Calculated properties

When Na7Ba14CaN6 [R-3c] is calculated with r²SCAN+rVV10, the magnetization M is 0.01 μB/atom.
In the lab, EuCd2P2 (P-3m1) shows a saturation moment per atom of 1.38 μB (trigonal CaAl2Si2-type, 1.8 K, magnetometry). When EuCd2P2 [P-3m1] is calculated with DFT-r2SCAN, the magnetization M is 1.40 μB/atom.
When calcium cerium niobium oxide (Ca2CeNbO6) [Pc] is calculated with r²SCAN+U, the magnetization M is 0.10 μB/atom.
When calcium silver chloride (CaAgCl4) [I41md] is calculated with r²SCAN+rVV10, the magnetization M is 0.17 μB/atom.
We ran DFT-r2SCAN on intermetallic Mn5Ga6 [C2/m] and found that its magnetization M is 0.00 μB/atom.
We ran r²SCAN+U on CoV2O10P2 [P21/c] and found that its magnetization M is 0.00 μB/atom.
We ran r²SCAN+U+rVV10 on rubidium calcium manganese bromide (RbCaMnBr5) [C2/c] and found that its magnetization M is 0.00 μB/atom.
We ran r²SCAN+rVV10 on cesium neptunium selenide (Cs3NpSe4) [Cmmm] and found that its magnetization M is 0.00 μB/atom.
When Ba2Mn(OH)6 [P21/c] is calculated with r²SCAN+U, the magnetization M is 0.00 μB/atom.
When intermetallic Gd2Ni2Sn [Cmmm] is calculated with DFT-r2SCAN, the magnetization M is 0.00 μB/atom.
We ran DFT-r2SCAN on intermetallic La12Fe2In3 [I4/mmm] and found that its magnetization M is 0.00 μB/atom.
We ran DFT-r2SCAN on Ti2CrPtN [P4/mmm] and found that its magnetization M is 0.00 μB/atom.
We ran r²SCAN+rVV10 on CsZnCrTe3 [P21/m] and found that its magnetization M is 0.50 μB/atom.
We ran DFT-r2SCAN on intermetallic Mn3CoNi12 [P4/mmm] and found that its magnetization M is 1.32 μB/atom.
We ran DFT-r2SCAN on intermetallic VMnIr6 [P4/mmm] and found that its magnetization M is 0.38 μB/atom.
When lead iron plutonium oxide (PbFePuO6) [P-31c] is calculated with r²SCAN+U, the magnetization M is 0.00 μB/atom.
When Mn(HF2)F3 [C2/c] is calculated with r²SCAN+U+rVV10, the magnetization M is 0.43 μB/atom.
When La5Cu2Sb [I4/mcm] is calculated with DFT-r2SCAN, the magnetization M is 0.05 μB/atom.
When OsCsHCl6 [P-1] is calculated with r²SCAN+rVV10, the magnetization M is 0.00 μB/atom.
Experiment gives SrCoO3 (cubic perovskite, Pm-3m) a saturation moment per atom of 0.5 μB. When SrCoO3 (strontium cobaltite) [Pna21] is calculated with r²SCAN+U, the magnetization M is 0.00 μB/atom.
We ran DFT-r2SCAN on manganese germanide (Mn19Ge12) [C2] and found that its magnetization M is 1.66 μB/atom.
We ran DFT-r2SCAN on Sc12PdIn3 [P4/mmm] and found that its magnetization M is 0.34 μB/atom.
We ran r²SCAN+U on barium nickel iridium oxide (Ba2NiIr3O12) [C2/m] and found that its magnetization M is 0.03 μB/atom.
When Sr2Fe3SbP6O24 [R3] is calculated with r²SCAN+U, the magnetization M is 0.14 μB/atom.
We ran r²SCAN+U on thallium uranium chloride (Tl2UCl6) [C2/m] and found that its magnetization M is 0.22 μB/atom.
When calcium iron silver nitride (Ca2FeAgN) [P4/mmm] is calculated with DFT-r2SCAN, the magnetization M is 0.00 μB/atom.
We ran DFT-r2SCAN on lanthanum cobalt gallium sulfide (La3CoGaS7) [P63] and found that its magnetization M is 0.00 μB/atom.
When MnGeOS [Pbca] is calculated with DFT-r2SCAN, the magnetization M is 0.00 μB/atom.
We ran DFT-r2SCAN on intermetallic FePd6Pt2 [P42/mnm] and found that its magnetization M is 0.71 μB/atom.
We ran DFT-r2SCAN on intermetallic Ca3YNi8 [R3m] and found that its magnetization M is 0.11 μB/atom.
When intermetallic La4Cd3In [R-3m] is calculated with DFT-r2SCAN, the magnetization M is 0.24 μB/atom.
When TlNiC2O6 [R-3] is calculated with r²SCAN+U, the magnetization M is 0.00 μB/atom.